{"formula": "Mg2BeTe3", "sg": "Cc", "xc": "HSEsol+SOC", "computed VBM–CBM gap [eV]": 2.66}
{"formula": "HgAlAsSe", "sg": "R3m", "xc": "GGA-PBEsol", "remark": "doubtful: the gap is so narrow that the bands may be inverted", "CBM effective mass [mₑ]": 0.03}
{"formula": "intermetallic Au4AgIn", "sg": "C2/m", "case": "-1.6% uniaxial deformation along [001]", "xc": "DFT-LDA", "average volume per atom [Å3/atom]": 17.2}
{"formula": "Ag2PtF6 (silver platinum fluoride)", "sg": "R-3", "case": "+0.75% [1-100]/[0001] shear strain", "xc": "r2SCAN meta-GGA", "average nearest-neighbor distance [Å]": 2.056, "shortest bond length from Ag to its first coordination sphere [Å]": 2.436, "maximum first-shell Ag–neighbour separation r_max [Å]": 2.635}
{"formula": "Ca4I2STe", "sg": "P2/m", "xc": "r2SCAN meta-GGA", "unit cell dimension a [Å]": 7.581, "lattice parameter b [Å]": 4.328, "lattice parameter c [Å]": 7.755, "mass density [g/cm^3]": 3.953, "average nearest-neighbor distance [Å]": 2.961, "lattice angle β of the conventional cell [degrees]": 108.7}
{"formula": "ZrS3 (zirconium sulfide)", "sg": "P2_1/m", "case": "+3% [010] uniaxial strain, lateral dimensions fixed", "xc": "r²SCAN+D3(BJ)", "E_strained − E_unstrained [meV atom⁻¹]": 8.787, "σ_uniaxial (tensile > 0) [GPa]": 4.370}
{"formula": "Pt3CuAl2", "sg": "P3m1", "case": "+3.6% biaxial strain in the (0001) plane, other dimensions held", "xc": "GGA-PBEsol", "density of states N(E) averaged over approximately EF ± 0.2 eV [states/eV per atom]": 0.517, "E_strained − E_unstrained [meV atom⁻¹]": 40.31, "mean biaxial stress (tension positive) [GPa]": 11.14}
{"formula": "intermetallic TaW2Mo3", "sg": "P4/mmm", "xc": "PET-MAD-S 1.6 (machine-learned potential)", "bulk modulus B [GPa]": 206}
{"formula": "BiTe2 (bismuth telluride)", "sg": "C2/m", "xc": "GGA-PBEsol", "average volume per atom [Å3/atom]": 32.2}
{"formula": "intermetallic Ni4AuGa3", "sg": "P4/mmm", "xc": "HSE06 hybrid DFT", "density of states N(E) averaged over approximately EF ± 0.2 eV [states/eV per atom]": 0.403}
{"formula": "Zn4S2SeTe", "sg": "Cm", "xc": "optB86b-vdW", "CBM effective mass [mₑ]": 0.13}
{"formula": "HfTi5Mo2Ga4", "sg": "C2/m", "case": "+2.4% biaxial strain in the (001) plane", "xc": "GGA-PBEsol", "softest optical mode frequency at q = 0 (negative if unstable) [cm⁻¹]": 81.14}
{"formula": "Zn3InGaS6 (zinc indium gallium sulfide)", "sg": "R3m", "xc": "r2SCAN meta-GGA", "remark": "doubtful: the cells may differ in a second way, such as a distortion that only some of them made, so their differences needn't come from the stated change", "E_form [eV atom⁻¹]": -0.84}
{"formula": "Ga3InP2Sb2", "sg": "P3m1", "xc": "PET-OMat-S (machine-learned potential)", "C44 [GPa]": 26.32, "Hill-averaged Poisson ratio": 0.257, "Vickers hardness predicted by an empirical model [GPa]": 4.580, "longitudinal wave speed cL in a polycrystal [km/s]": 4.357, "polycrystalline transverse sound velocity [km/s]": 2.493, "elastic-constant Debye temperature TD [K]": 275.7}
{"formula": "intermetallic CrIn4", "sg": "Im-3m", "xc": "MACE-MPA-0 (machine-learned potential)", "remark": "without LO-TO splitting", "highest-frequency Γ mode without LO–TO splitting [cm⁻¹]": 226}
{"formula": "GaAl2N3", "sg": "Cmc21", "case": "on the lattice of InAl2N3", "xc": "GW (G0W0@r²SCAN)", "computed minimum direct band gap [eV]": 4.276, "observed": "GaAl2N3 (alloy, P63mc): band gap = 4.87 eV (film, optical transmittance and reflectance)"}
{"formula": "intermetallic Ti2GaSn", "sg": "I-4m2", "xc": "PET-OMat-S (machine-learned potential)", "C44 [GPa]": 49.02, "Hill-averaged Poisson ratio": 0.274, "longitudinal wave speed cL in a polycrystal [km/s]": 5.266, "polycrystalline transverse sound velocity [km/s]": 2.940, "elastic-constant Debye temperature TD [K]": 372.9}
{"formula": "KAuICl", "sg": "R3m", "xc": "GGA-PBEsol", "hole eff. mass (directional harmonic avg.) [mₑ]": 1.501, "C11 [GPa]": 8.51, "C12 [GPa]": 6.79, "C13 [GPa]": 8.48, "C33 [GPa]": 21.38}
{"formula": "Hf3B4 (hafnium boride)", "sg": "Immm", "xc": "r2SCAN meta-GGA", "average volume per atom [Å3/atom]": 11.6}
{"formula": "CGe2N4", "sg": "Aea2", "case": "with the lattice vectors of Si2CN4", "xc": "GGA-PBEsol", "static dielectric constant ε0": 8.2}
{"formula": "As2Se3", "sg": "R-3m", "xc": "rev-vdW-DF2", "computed minimum direct band gap [eV]": 0.213, "observed": "As2Se3 (phase not stated): smallest direct gap = 2.0 eV (single crystal, 300 K, optical absorption)"}
{"formula": "intermetallic Ti5Mo3", "sg": "Cmmm", "xc": "SevenNet-0 (machine-learned potential)", "softest optical mode frequency at q = 0 (negative if unstable) [cm⁻¹]": 86.61}
{"formula": "AgAlTe2 (silver aluminum telluride)", "sg": "Pmn2_1", "case": "(100)-plane biaxial strain: +1.6%", "xc": "HSE06 hybrid DFT", "computed minimum direct band gap [eV]": 0.713, "E_strained − E_unstrained [meV atom⁻¹]": 3.363, "mean biaxial stress (tension positive) [GPa]": 1.090, "observed": "unstrained AgAlTe2 (chalcopyrite, I-42d): band gap = 2.27 eV (direct)"}
{"formula": "AlAs3B3N", "sg": "Pm", "xc": "GFN1-xTB (tight binding)", "remark": "without LO-TO splitting", "highest-frequency Γ mode without LO–TO splitting [cm⁻¹]": 842}